First-principles data

formula & symmetry & case & method & remark & result & measured \\
\hline
ordered In$_{1.5}$Al$_{2.5}$N$_{3}$P & No. 156 & Mg$_\text{Al}$ (site 2 of 5), 1 of 15 replaced & r2SCAN meta-GGA & - & a-axis lattice constant 3.423 angstrom; c 23.04 angstrom; average distance from the dopant site to its nearest neighbor 1.988 angstrom; atomic volume change ΔΩ/Ω$_{0}$ -0.030 % & - \\
CrSe$_{8}$Ta$_{3}$ & No. 187 & - & rVV10 & not the ground state & a-axis lattice constant 3.490 angstrom; c 25.34 angstrom & - \\
wolframite-type GaO$_{4}$Ta & No. 13 & - & HSE06 hybrid DFT & - & a-axis lattice constant 4.596 angstrom; b-axis length 5.572 angstrom; c 4.963 angstrom & a = 4.593, b = 5.569, c = 4.965 Å (298 K, synchrotron powder XRD, on the paper's own axes) \\
Ca2Cu3NiAs4 & P-4m2 & - & r2SCAN meta-GGA & - & a-axis lattice constant 4.165 angstrom; c 9.943 angstrom & - \\
Co5CuGa4 & P4/mmm & - & DFT (PBEsol) & - & a-axis lattice constant 2.841 angstrom; c 14.01 angstrom; mass per unit volume 9.353 g/cc; mean nearest-neighbour distance 2.432 angstrom; minimum atomic pair distance r$_{min}$ 2.410 angstrom & - \\
CHfW & No. 157 & - & r2SCAN meta-GGA & - & a-axis lattice constant 5.403 angstrom; c 4.965 angstrom & - \\
Cu$_{7}$Pd & No. 225 & Ni$_\text{Pd}$, 1 of 4 replaced & r2SCAN meta-GGA & - & a-axis lattice constant 7.223 angstrom; ⟨d⟩ from the doped site to its 12 NNs 2.508 angstrom; atomic volume change ΔΩ/Ω$_{0}$ -1.433 % & - \\
delafossite CuInO$_{2}$ & - & Sb$_\text{In}$, 1 of 7 replaced & r2SCAN meta-GGA & - & a-axis lattice constant 3.346 angstrom; c 17.39 angstrom; atomic volume change ΔΩ/Ω$_{0}$ 2.135 % & - \\
Au$_{2}$Ti & No. 139 & W$_\text{Ti}$, 1 of 9 replaced & r2SCAN meta-GGA & - & a-axis lattice constant 3.432 angstrom; c 8.586 angstrom; ⟨d⟩ from the doped site to its 10 NNs 2.834 angstrom; atomic volume change ΔΩ/Ω$_{0}$ -0.122 % & - \\
LiNbO2 & P63/mmc & Ge substituting for Li, 1 in 8 & r2SCAN meta-GGA & - & a-axis lattice constant 2.915 angstrom; c 10.74 angstrom; ⟨d⟩ from the doped site to its 6 NNs 2.220 angstrom; atomic volume change ΔΩ/Ω$_{0}$ 3.768 % & - \\
LiNbO$_{3}$ & No. 6 & P$_\text{O}$ (2-fold site), 1 of 18 replaced & r2SCAN meta-GGA & - & a-axis lattice constant 3.822 angstrom; b-axis length 3.875 angstrom; c 4.466 angstrom; average distance from the dopant site to its nearest neighbor 2.363 angstrom; atomic volume change ΔΩ/Ω$_{0}$ 5.618 % & - \\
B$_{2}$LaNRh$_{2}$ & No. 139 & S$_\text{N}$, 1 of 5 replaced & r2SCAN meta-GGA & - & a-axis lattice constant 3.916 angstrom; c 10.22 angstrom; ⟨d⟩ from the doped site to its 2 NNs 2.114 angstrom; atomic volume change ΔΩ/Ω$_{0}$ 3.823 % & - \\
As$_{4}$Ti$_{4}$Zr$_{3}$ & No. 71 & Ge$_\text{As}$ (8-fold site), Ge doping level: 25% & r2SCAN meta-GGA & - & a-axis lattice constant 3.628 angstrom; b-axis length 7.726 angstrom; c 14.08 angstrom; ⟨d⟩ from the doped site to its 8 NNs 2.636 angstrom; atomic volume change ΔΩ/Ω$_{0}$ 0.765 % & - \\
InSr$_{4}$Zn & No. 123 & - & r2SCAN meta-GGA & - & a-axis lattice constant 4.011 angstrom; c 14.57 angstrom; mass per unit volume 3.761 g/cc; mean nearest-neighbour distance 3.433 angstrom; minimum atomic pair distance r$_{min}$ 3.382 angstrom & - \\
rocksalt CrN & No. 225 & Ta$_\text{Cr}$, 1 of 16 replaced & DFT (PBEsol) & not the ground state & a-axis lattice constant 4.093 angstrom; ⟨d⟩ from the doped site to its 6 NNs 2.099 angstrom; atomic volume change ΔΩ/Ω$_{0}$ 2.671 % & - \\
CrFeGeRu & No. 160 & Si$_\text{Ge}$, 1 of 8 replaced & DFT (PBEsol) & - & a-axis lattice constant 4.096 angstrom; c 9.999 angstrom; ⟨d⟩ from the doped site to its 8 NNs 2.476 angstrom; atomic volume change ΔΩ/Ω$_{0}$ -0.572 % & - \\
As$_{2}$Nb & No. 12 & niobium-site vanadium, 1 of 16 replaced & r2SCAN meta-GGA & - & a-axis lattice constant 9.355 angstrom; b-axis length 3.412 angstrom; c 7.818 angstrom; ⟨d⟩ from the doped site to its 11 NNs 2.819 angstrom; atomic volume change ΔΩ/Ω$_{0}$ -0.717 % & - \\
As$_{4}$Ba$_{2}$In$_{2}$Sr & No. 12 & - & HSE06 hybrid DFT & - & a-axis lattice constant 16.75 angstrom; b-axis length 4.353 angstrom; c 7.901 angstrom; mass per unit volume 5.435 g/cc; mean nearest-neighbour distance 2.850 angstrom; β angle of the conventional unit cell 109.0 deg & - \\
NiB & Cmcm & In substituting for Ni, 1 in 12 & r2SCAN meta-GGA & - & a-axis lattice constant 3.035 angstrom; b-axis length 7.423 angstrom; c 2.989 angstrom; ⟨d⟩ from the doped site to its 7 NNs 2.362 angstrom; atomic volume change ΔΩ/Ω$_{0}$ 6.607 % & - \\
BaS & No. 166 & at a (111) biaxial strain of +0.8% & DFT (PBEsol) & - & a-axis lattice constant 4.521 angstrom; c 10.90 angstrom & - \\
O$_{9}$Sr$_{3}$Ta$_{2}$Zn & No. 164 & - & HSE06 hybrid DFT & - & a-axis lattice constant 5.675 angstrom; c 6.989 angstrom; mass per unit volume 7.105 g/cc; mean nearest-neighbour distance 2.132 angstrom; average bond length from Ta to its 6 closest atoms 1.979 angstrom & - \\
PdRh$_{2}$Sn & No. 139 & - & r2SCAN meta-GGA & - & a-axis lattice constant 4.111 angstrom; c 7.324 angstrom; mass per unit volume 11.56 g/cc; mean nearest-neighbour distance 2.753 angstrom; minimum atomic pair distance r$_{min}$ 2.753 angstrom & - \\
GeNbTi & No. 139 & - & r2SCAN meta-GGA & - & a-axis lattice constant 3.774 angstrom; c 14.29 angstrom; mass per unit volume 6.968 g/cc; mean nearest-neighbour distance 2.626 angstrom; minimum atomic pair distance r$_{min}$ 2.605 angstrom & - \\
Pt6PdNi8 & C2/m & - & r2SCAN meta-GGA & - & a-axis lattice constant 8.267 angstrom; b-axis length 11.23 angstrom; c 5.887 angstrom & - \\